According to rSCAN, trigonal Si2GeSn (space group #156) has an electronic DOS in a window of about ±0.2 eV centered on the Fermi energy of 0.078 states/eV per atom. According to DFT-HSE06, Rb2Cu2HfS4 (space group C222) (+3% uniaxial strain along [001]) (remark: doubtful: the k-points may have missed a band edge, or a crossing of bands) has a calculated band gap of 3.21 eV. According to SevenNet-0 (machine-learned potential), rhombohedral Mg4PdAg2 (space group #166) has an elastic stiffness coefficient c44 of 15.20 GPa, a ν_VRH of 0.349, a longitudinal wave velocity of the polycrystalline aggregate of 3.896 km/s, a polycrystalline transverse sound velocity of 1.877 km/s and a ΘD (elastic) of 232.7 K. At the DFT-PBEsol level, orthorhombic Ag3Sb (space group #59) (+2.25% equibiaxial strain in (010)) shows an electronic DOS in a window of about ±0.2 eV centered on the Fermi energy of 0.231 states/eV per atom, a ΔE vs. the undeformed cell of 7.353 meV per atom and a mean in-plane normal stress in the tension-positive convention of 2.802 GPa. According to DFT-PBEsol, Ti8Ni2AgPd (space group I4/mmm) has a bulk modulus B of 147 GPa. According to DFT (LDA), tetragonal Y2AgO2 (space group #139) has a lowest q = 0 optical phonon frequency ν_opt (minus sign if imaginary) of 80.66 1/cm. According to DFT-PBEsol, BaCaAu2P2 (space group P-3m1) has a Voigt–Reuss–Hill shear modulus of 39.90 GPa, a polycrystalline Young's modulus (Hill) of 101.1 GPa, an elastic stiffness coefficient c11 of 158.8 GPa, an elastic stiffness coefficient c12 of 55.81 GPa, an elastic stiffness coefficient c13 of 42.42 GPa and an elastic stiffness coefficient c33 of 86.74 GPa. According to DFT-r2SCAN, GaAlInB2N5 (space group Cm) (-1.6% biaxial strain in the (001) plane) has an atomic volume of 9.2 Å3/atom. At the DFT-PBEsol level, trigonal LiRhS2 (space group #164) (remark: doubtful) shows an electron effective mass m* of 0.60 m_0. According to DFT-r2SCAN, rhombohedral CsCu2BiCl6 (space group #148) (at a pressure of 1 GPa) has a dilatation ΔV/V of -5.155 %. At the r²SCAN+SOC level, hexagonal Mg3Ca (space group #194) shows a calculated band gap of 0.00 eV. At the DFT-r2SCAN level, tetragonal ZnPtNi2N (space group #123) shows a bulk modulus B of 209 GPa. At the HISS level, tetragonal AgInSn (space group #131) shows an atomic volume of 24.7 Å3/atom. According to DFT-r2SCAN, TiNbRu3Ga (space group Amm2) (+1.5% uniaxial strain along [001]) (remark: without LO-TO splitting) has a highest-frequency Γ mode without LO–TO splitting of 278 1/cm. At the DFT-r2SCAN level, tetragonal LuRhAu2 (space group #123) shows an electronic DOS in a window of about ±0.2 eV centered on the Fermi energy of 0.135 states/eV per atom. According to DFT-PBEsol, trigonal Ca3Zn3S5Se (space group #156) has an atomic volume of 24.8 Å3/atom. At the DFT-r2SCAN level, orthorhombic CdHg3STe3 (space group #38) shows a largest S–ligand distance in the first coordination shell of 2.637 Å. At the r²SCAN+rVV10 level, hexagonal BP (boron phosphide) (space group #187) (under uniaxial strain of -2% in the [1-100] direction) shows a lowest q = 0 optical phonon frequency ν_opt (minus sign if imaginary) of 39.23 1/cm. At the Stillinger-Weber (force field) level, HgZn4SeTe4 (space group Cm) (+1.5% biaxial strain in the (001) plane) (remark: without LO-TO splitting) shows a highest-frequency Γ mode without LO–TO splitting of 298 1/cm. According to N12, tetragonal La2AsSe (space group #123) has an electronic DOS in a window of about ±0.2 eV centered on the Fermi energy of 0.501 states/eV per atom, an average vF of 5.117 10⁵ m/s, a Voigt–Reuss–Hill shear modulus of 38.83 GPa, a polycrystalline Young's modulus (Hill) of 98.31 GPa, an elastic stiffness coefficient c11 of 118.6 GPa and an elastic stiffness coefficient c12 of 70.50 GPa. At the DFT-r2SCAN level, monoclinic NaSr2AcTe2Se2 (space group #10) (remark: without LO-TO splitting) shows a highest-frequency Γ mode without LO–TO splitting of 174 1/cm. At the DFT-HSE06 level, cubic Cu6SnWSe8 (space group #216) shows an atomic volume of 23.0 Å3/atom. At the GFN1-xTB (tight binding) level, rhombohedral InGa3P4 (space group #160) shows a lowest q = 0 optical phonon frequency ν_opt (minus sign if imaginary) of 46.25 1/cm. At the DFT-HSE06 level, tetragonal TiMnIr8 (space group #83) shows a net magnetization of 0.37 Bohr magnetons per atom. According to WC, Heusler Co2MnGa (under uniaxial strain of +1.5% in the [111] direction) has a net magnetization of 1.02 Bohr magnetons per atom. In experiments on unstrained Co2MnGa (L21 full Heusler (Cu2MnAl type), Fm-3m), the saturation moment per atom is 1.012 μB (magnetometry). According to DFT-r2SCAN, tetragonal Li2NaTaS4 (space group #111) ((001) in-plane biaxial strain of +4.5%, no out-of-plane cell relaxation) (remark: without LO-TO splitting) has a highest-frequency Γ mode without LO–TO splitting of 440 1/cm. At the TM level, Sc2PdAu3 (space group P4mm) shows an atomic volume of 17.7 Å3/atom. According to optB86b-vdW, KAg2BiCl6 (space group R-3) (remark: doubtful: it includes the strain energy of another functional's geometry) has a formation energy of -1.11 eV atom⁻¹. At the BEEF-vdW level, Ti3SnO8 (space group C222) shows an atomic volume of 12.5 Å3/atom. At the DFT-PBEsol level, orthorhombic La4Pt4SbP3 (space group #44) (in the unit cell of La4Pt4SbAs3) (remark: without LO-TO splitting) shows a highest-frequency Γ mode without LO–TO splitting of 323 1/cm. According to HISS, monoclinic W7Ag (space group #12) has an electronic DOS in a window of about ±0.2 eV centered on the Fermi energy of 0.291 states/eV per atom. At the DFT-HSE06 level, monoclinic Ba2CaNbS6 (space group #12) (remark: doubtful: it includes the strain energy of another functional's geometry) shows a formation energy of -1.61 eV atom⁻¹.